When SnMoS4 (P-6m2) is calculated with optB88-vdW, the cell volume per atom is 20.5 Å3/atom.
When NbMoN2 (P63/mmc) is calculated with PET-OMAD-S (machine-learned potential), the cell volume per atom is 10.2 Å3/atom.
When Mg2SnSiO6 (R3, rhombohedral) (under uniaxial strain of +1.5% in the [0001] direction) is calculated with rigid-ion Morse (force field), the cell volume per atom is 10.4 Å3/atom.
When marcasite-type ruthenium diarsenide is calculated with PBE, the cell volume per atom is 17.3 Å3/atom. Experimentally, it has a volume of 16.61 Å³/atom (diffraction).
When Mn2GaSi (Pmn2_1, orthorhombic) (opposite spins on successive (100) layers) is calculated with PBE, the cell volume per atom is 12.8 Å3/atom.
We ran PBEsol on SrPbTi2O6 (I-42m, tetragonal) and found that its cell volume per atom is 11.9 Å3/atom.
We ran GFN1-xTB (tight binding) on ordered InP0.5As0.5 (R3m, rhombohedral) and found that its cell volume per atom is 27.2 Å3/atom.
When ordered ZnS0.75Se0.25 (P3m1, trigonal) is calculated with PBE, the cell volume per atom is 21.2 Å3/atom.
When Sr2ZrTiO6 (P4/mcc, tetragonal) ((001) in-plane biaxial strain of +3%) is calculated with optB88-vdW, the cell volume per atom is 13.8 Å3/atom.
We ran PET-OMat-S (machine-learned potential) on Sr2PbTi3O9 (P4/mmm, tetragonal) (P = 16 GPa) and found that its cell volume per atom is 11.4 Å3/atom.
We ran PBE+D3(BJ) on WMoS2Se2 (P3m1, trigonal) ((0001) in-plane biaxial strain of -1.2%) and found that its cell volume per atom is 18.2 Å3/atom.
When ideal beta-cristobalite germanium dioxide (Fd-3m, cubic) is calculated with TPSS, the cell volume per atom is 21.0 Å3/atom. Experiment gives GeO2 (P42/mnm) a volume of 9.23 Å³/atom (diffraction).
We ran rev-vdW-DF2 on MoTeO6 (Pmn2_1, orthorhombic) ((010) in-plane biaxial strain of -1%) and found that its cell volume per atom is 12.1 Å3/atom.
We ran PET-OMat-S (machine-learned potential) on PbHfO2S (P4/mmm) (at 6 GPa) and found that its cell volume per atom is 16.8 Å3/atom.
When RuSi2 (Fm-3m, cubic) is calculated with LDA, the cell volume per atom is 14.8 Å3/atom.
When TaNbCN (Pm) (-1.5% uniaxial strain along [100]) is calculated with PBEsol, the cell volume per atom is 13.2 Å3/atom.
When Hf3Mo3C2N4 (P3m1, trigonal) is calculated with LDA, the cell volume per atom is 10.7 Å3/atom.
We ran AM05 on Ba3Ti2O7 (Fmm2, orthorhombic) and found that its cell volume per atom is 14.3 Å3/atom.
We ran PBEsol on B-tantalum pentoxide ((001) in-plane biaxial strain of -1.2%) and found that its cell volume per atom is 11.8 Å3/atom. As measured, unstrained Ta2O5 (Pmmm) has a volume of 12.73 Å³/atom (diffraction).
When ordered MgSe0.25Te0.75 (P3m1, trigonal) ((0001) in-plane biaxial strain of -0.5%) is calculated with LDA, the cell volume per atom is 30.4 Å3/atom.
We ran MACE-MPA-0 (machine-learned potential) on octalithium plumbate (Li8PbO6) (R-3, rhombohedral) ((11-20) in-plane biaxial strain of -1%) and found that its cell volume per atom is 9.5 Å3/atom. Experiment gives unstrained Li8PbO6 (R-3) a volume of 9.24 Å³/atom (diffraction).
We ran r2SCAN on Al2Ru (P-3m1, trigonal) and found that its cell volume per atom is 14.7 Å3/atom.
We ran MACE-MPA-0 (machine-learned potential) on orthorhombic tridymite (silica) (C222_1, orthorhombic) (under uniaxial strain of +2.4% in the [100] direction) and found that its cell volume per atom is 16.3 Å3/atom. In experiments on unstrained SiO2 (C2221), the volume is 15.08 Å³/atom (diffraction).
We ran PET-MAD-S 1.6 (machine-learned potential) on AgCuO4 (Amm2, orthorhombic) (P = 2.5 GPa) and found that its cell volume per atom is 10.2 Å3/atom.